Computed values

Ge3Si5C5Sn3 (space group R3m) by PET-OMat-S (machine-learned potential) (remark: without LO-TO splitting) -> highest optical phonon frequency at Γ 747 cm^-1
MoSSe, 2D slab, +3% in-plane biaxial strain by DFT-PBEsol -> lowest zone-centre optic mode frequency (negative when imaginary) 122.0 cm^-1
Zr3SSe4Te (space group P3m1) by PBE+D3(BJ) -> enthalpy of formation -1.32 eV per atom
ScAlO3 (space group C2/m), +1.5% biaxial strain in the (001) plane, other dimensions held by DFT (LDA) -> mean nearest-neighbour distance 1.916 Å, min. O–1NN distance 1.805 Å, d_max from O to its first coordination shell 2.312 Å
PbSiCSn (space group R3m) by DFT-PBE -> electronic density of states near the Fermi level (within about 0.2 eV) 0.351 states/eV per atom, Fermi velocity averaged over the Fermi surface 8.538 10⁵ m/s
tetragonal ZnGa₂ (space group I4/mcm) by DFT-PBE -> crystal density 6.311 g/cm³, mean nearest-neighbour distance 2.680 Å, lattice parameter a 6.447 Å, c 5.186 Å, mean bond length between the Ga site and its 15 nearest neighbours 3.134 Å
rhombohedral AgSbSSe (space group R3m) by DFT (LDA) -> volume per atom 26.1 Å³/atom
Pt2GaAl2 (space group P3m1) by PET-OMat-S (machine-learned potential) -> volume per atom 16.5 Å³/atom
monoclinic silver orthovanadate (space group C2/c) by DFT-PBEsol -> hole effective mass mh* harmonically averaged over directions 1.097 m_e
Cd4SSeTe2 (space group P3m1), +1.5% biaxial strain in the (0001) plane by WC -> volume per atom 30.6 Å³/atom
trigonal Cr₂WHfN₄ (space group P3m1), -2% isotropic strain within the (0001) plane by DFT (r2SCAN) (remark: doubtful) -> calculated E_gap 0.00 eV
Al7N4P3 (space group R3m) by PET-MAD-S 1.6 (machine-learned potential) -> isotropic shear modulus μ (Hill approximation) 67.34 GPa, VRH Young's modulus 172.6 GPa, elastic stiffness coefficient c11 212.6 GPa, elastic stiffness coefficient c12 65.56 GPa, elastic stiffness coefficient c13 85.31 GPa, elastic stiffness coefficient c33 309.6 GPa
hexagonal ZrCo₆Ge₃Si₃ (space group P6̄m2), biaxially strained by +2.4% in the (0001) plane, cell otherwise fixed by DFT (LDA) (remark: doubtful: the average over energy may be far from the value at the Fermi level itself, and can even change the other way) -> electronic density of states near the Fermi level (within about 0.4 eV) 0.741 states/eV per atom
Sc2SeTe2, sheet, +2.4% uniaxial strain in its plane, at right angles to a shortest lattice vector by DFT-PBEsol -> mean nearest-neighbour distance 2.768 Å, vertical distance between the top and bottom atoms 6.583 Å, min. Sc–1NN distance 2.617 Å, d_max from Sc to its first coordination shell 3.030 Å, resulting in-plane strain in the transverse direction -0.515 %
trigonal Nb₂Si₄C₃Ge₃ (space group P3m1) by PET-OMAD-S (machine-learned potential) -> lowest zone-centre optic mode frequency (negative when imaginary) 35.40 cm^-1
beta-tridymite SiO2 (space group P63/mmc), -2% uniaxial strain along [1-100] by DFT-PBEsol -> volume per atom 17.0 Å³/atom; vs observed: unstrained SiO2 (P63/mmc): volume 15.23 Å³/atom (diffraction)
HfZrO4 (space group I41/a) by DFT-PBE (remark: doubtful) -> hole effective mass mh* harmonically averaged over directions 1.589 m_e
trigonal Pb₃Ge₁₃ (space group P3m1), external pressure of 4 GPa by DFT-PBE -> lattice parameter a 4.123 Å, c 27.57 Å, crystal density 6.404 g/cm³, mean nearest-neighbour distance 2.495 Å, min. Ge–1NN distance 2.426 Å, d_max from Ge to its first coordination shell 2.724 Å
tetragonal HfSnO₄ (space group P4̄m2) by DFT-PBEsol -> lattice parameter a 3.558 Å, c 5.309 Å, crystal density 8.923 g/cm³, mean nearest-neighbour distance 2.036 Å
cubic LiIn₅Se₈ (space group F4̄3m) by PET-OMAD-S (machine-learned potential) -> enthalpy of formation -0.59 eV per atom
KBiTi2O6 (space group P4/mmm) by DFT-PBEsol (remark: doubtful) -> CBM effective mass 0.69 m_e
zinc blende gallium(III) phosphide, at the lattice parameters of AlP by PBE+D4 -> mean clamped-ion dielectric constant 10.64, long-wavelength refractive index n∞ averaged over polarisation directions 3.261, ne − no 0.000; vs observed: unstrained GaP (F-43m): refractive index 3.32; unstrained GaP (cubic, F-43m): electronic permittivity 9.1
monoclinic ordered Hf₀.₁₂₅Ti₀.₈₇₅N (space group P2/m), -0.5% isotropic strain within the (100) plane by PET-OMAD-S (machine-learned potential) -> strain energy per atom 0.840 meV atom⁻¹, half-trace of the in-plane stress tensor (compression negative) -2.781 GPa
tetragonal SrHfBi₂Sb₄ (space group P4/mmm), external pressure of 1 GPa by DFT-PBEsol -> volume per atom 26.7 Å³/atom